Simulation summary

compound; space group; case; expt.; method; remark; bulk modulus K [GPa]
intermetallic TaW2; Fd-3m, cubic; -; -; PET-MAD-S 1.6 (machine-learned potential); -; 251
intermetallic CaCu6Ga2; P4/mmm, tetragonal; -; -; r²SCAN; -; 98
Hg2Cd3Se4Te; Imm2; -; -; MACE-MPA-0 (machine-learned potential); -; 38
intermetallic Pt2Cu3Ga2; R3m, rhombohedral; -; -; PET-OMAD-S (machine-learned potential); -; 153
Mn4Fe3Ni; I4/mmm; -; -; MEAM (force field); -; 155
ZnTiCl6; Fm-3m; -; -; r²SCAN; -; 46
Mn5Fe6Si (manganese iron silicide); Immm, orthorhombic; -; -; MACE-MPA-0 (machine-learned potential); -; 121
Zr4IrRh3As4; P-43m; -; -; r²SCAN; -; 163
intermetallic HfCu2Zn; P4/mmm, tetragonal; constrained to the TiCu2Zn lattice; -; GGA-PBEsol; -; 191
3R-NbS2; R3m, rhombohedral; -; bulk modulus = 57 GPa (3-layer polytype, powder X-ray diffraction in a diamond anvil cell to 14 GPa); r²SCAN+D3(BJ); -; 53
intermetallic Mn3FeCo2Ni6; Pmm2, orthorhombic; -; -; MACE-MPA-0 (machine-learned potential); -; 170
WN; P63mc; -; WN (P-6m2): bulk modulus = 342 GPa (powder, hydrostatic volume compression); GGA-PBEsol; -; 321
Ti2Ir; Fd-3m; -; -; SevenNet-l3i5 (machine-learned potential); -; 183
intermetallic Rh4NiPtAl6; P4/mmm, tetragonal; -; -; PET-OMat-S (machine-learned potential); -; 182
intermetallic Ni2Al; I4/mmm, tetragonal; -; -; HSE; -; 180
NaCaLaBr6 (sodium calcium lanthanum bromide); P3, trigonal; -; -; GGA-PBEsol; -; 35
BaZnPbGa2; Imm2; -; -; GGA-PBEsol; -; 48
InHBr2; I4/mcm, tetragonal; -; -; HSE; -; 14
Sr3Cd2P4; C2/m; -; -; r²SCAN; -; 54
intermetallic RhPtNiGa; F-43m, cubic; -; -; PET-OMat-S (machine-learned potential); -; 196
PbB2S4; I422; -; -; r²SCAN; -; 52
WInO4 (tungsten indium oxide); Cmmm, orthorhombic; -; -; MACE-MPA-0 (machine-learned potential); doubtful: it relaxed to a cell whose proportions differ from the given one's by over 8%; 182
intermetallic V3Mo5; P4/mmm, tetragonal; -; -; PET-OMat-S (machine-learned potential); -; 227
PbNiO3; Pm-3m; -; -; HSE12s; -; 198
Ba2LaNbO6 (barium lanthanum niobium oxide); C2/m, monoclinic; -; -; GGA-PBEsol; -; 130
Cd3BiCl3 (cadmium bismuth chloride); Pm, monoclinic; -; -; GGA-PBEsol; doubtful: the cells may differ in a second way, such as a distortion that only some of them made, so their differences needn't come from the stated change; 15
GeCO4; I-4, tetragonal; -; -; r²SCAN; -; 66
intermetallic Li3Zn; Fm-3m, cubic; -; -; PET-OMat-S (machine-learned potential); -; 22
CsAsCl6; F-43m, cubic; constrained to the CsVCl6 lattice; -; PET-OMat-S (machine-learned potential); -; 6
intermetallic Ni5AgCu4Al2; Cm, monoclinic; -; -; MACE-MPA-0 (machine-learned potential); -; 151
intermetallic Rh3AgCu2Al2; Pmmm, orthorhombic; -; -; MACE-MPA-0 (machine-learned potential); -; 168
Rb2GeSb2; Ibam, orthorhombic; -; -; GGA-PBEsol; -; 16